Calculated properties

When ordered PbSe0.5Te0.5 [#166] is calculated with r2SCAN meta-GGA, the volume is 32.1 Å3/atom.

When In2GeS [#166] is calculated with PET-OMat-S (machine-learned potential), the volume is 23.5 Å3/atom.

When rock-salt SrO [Fm-3m] (-0.5% uniaxial strain along [110]) is calculated with DFT (PBEsol), the volume is 16.8 Å3/atom. In experiments on unstrained SrO (Fm-3m), the volume is 17.18 Å³/atom (diffraction).

When Lu2AgC [#166] is calculated with AM05, the volume is 18.8 Å3/atom.

We ran HSE06 hybrid DFT on ZrVP [I4/mmm] and found that its volume is 15.2 Å3/atom. As measured, ZrVP (Pnma) has a volume of 15.39 Å³/atom (diffraction).

When MgS [P42/mnm] is calculated with r2SCAN+D3(BJ), the volume is 23.3 Å3/atom. Experimentally, MgS (Fm-3m) has a volume of 17.61 Å³/atom (diffraction).

We ran HSE06 hybrid DFT on Sc4PdNi2Cu [R-3m] (+1% biaxial strain in the (10-10) plane) and found that its volume is 16.9 Å3/atom.

We ran PET-MAD-S 1.6 (machine-learned potential) on A15 Cr3Pt [#223] (at 3 GPa) and found that its volume is 12.4 Å3/atom. Measurements on Cr3Pt (Pm-3n) at ambient pressure find a volume of 13.03 Å³/atom (diffraction).